Simulation summary

strontium hexafluoroplumbate (R$\bar{3}$, No. 148) | BLYP | electron effective mass: 1.02 electron masses
silver hexachlororhenate (Fm$\bar{3}$m, No. 225) | MVS (remark: doubtful) | electron effective mass: 1.15 electron masses
SeO$_2$Cl$_2$ (Fdd2, No. 43), at p = 8 GPa | r²SCAN+D3(BJ) | electron effective mass: 0.59 electron masses
Ba$_2$CdH$_6$ (I4/mmm, No. 139) | SCAN+rVV10 | electron effective mass: 0.47 electron masses
barium metaniobate (Pmma, No. 51) | DFT (PBEsol) | electron effective mass: 0.62 electron masses
RbKSrCr$_2$O$_8$ (R3m, No. 160), (0001) biaxial strain, ε = +4.5% | DFT (r2SCAN) | electron effective mass: 3.15 electron masses
InAlP$_2$ (P$\bar{4}$m2, No. 115), at p = 2 GPa | DFT (r2SCAN) | electron effective mass: 0.34 electron masses
NiBaO2 (Cmcm), biaxial ε∥ = +0.8%, (100) plane | AK13 (remark: doubtful) | electron effective mass: 2.10 electron masses
alpha-gallium(III) oxide (R$\bar{3}$c, No. 167), (10$\bar{1}$0) biaxial strain, ε = +2.4% | hybrid DFT (HSE06) | electron effective mass: 0.25 electron masses; vs lab value: Ga2O3 (alpha (corundum, rhombohedral), R-3c): electron mass 0.297 m_e (film, in the basal plane, infrared ellipsometry)
Pb$_2$SnMg$_2$Se$_5$ (I4mm, No. 107) | N12 | electron effective mass: 0.14 electron masses
MgIn$_2$HfO$_6$ (R$\bar{3}$, No. 148), uniaxially strained by -1.5% along [1$\bar{1}$00] | DFT (PBEsol) | electron effective mass: 0.33 electron masses
Mg$_2$Cu$_4$SiGeS$_6$Se$_2$ (Cm, No. 8), at p = 15 GPa | DFT (r2SCAN) | electron effective mass: 0.41 electron masses
YBO3 (R-3c) | DFT (PBEsol) | electron effective mass: 1.09 electron masses
triclinic magnesium pyrovanadate, (001) biaxial strain, ε$_∥$ = +3%, ε$_⊥$ = 0 | r²SCAN+D3(BJ) (remark: doubtful) | electron effective mass: 3.76 electron masses
In$_2$Ga$_3$P$_4$Sb (Cm, No. 8), uniaxially strained by -2.4% along [010] | DFT (PBEsol) | electron effective mass: 0.06 electron masses
zircon-type ytterbium arsenate, uniaxially strained by -3% along [001] | hybrid DFT (HSE06) | electron effective mass: 0.42 electron masses
Ag$_2$SiS$_3$ (P2$_1$/c, No. 14), (001) biaxial strain, ε = +1% | DFT (PBEsol) | electron effective mass: 0.23 electron masses
HgPb$_4$S$_3$Se$_2$ (I4/mmm, No. 139) | MGGAC | electron effective mass: 0.28 electron masses
Ca$_2$MnO$_3$ (Immm, No. 71) | DFT-LDA | electron effective mass: 1.57 electron masses
Zn$_3$InBiSe$_6$ (R3, No. 146), in the Zn$_3$TlInSe$_6$ lattice | DFT (PBEsol) (remark: doubtful) | electron effective mass: 0.18 electron masses
C8H12P4 (P-1) | r²SCAN+D3(BJ) | electron effective mass: 1.85 electron masses
Hf3Si5C8 (P3m1) | DFT (PBEsol) | electron effective mass: 0.93 electron masses
SrCu$_2$O$_2$ (I4$_1$/amd, No. 141), uniaxially strained by +0.75% along [110] | DFT-LDA (remark: doubtful: the differences between the cells may be largely numerical noise or rounding) | electron effective mass: 1.16 electron masses
NiN$_4$H$_6$O$_4$ (C2/m, No. 12) | DFT (r2SCAN) | electron effective mass: 2.79 electron masses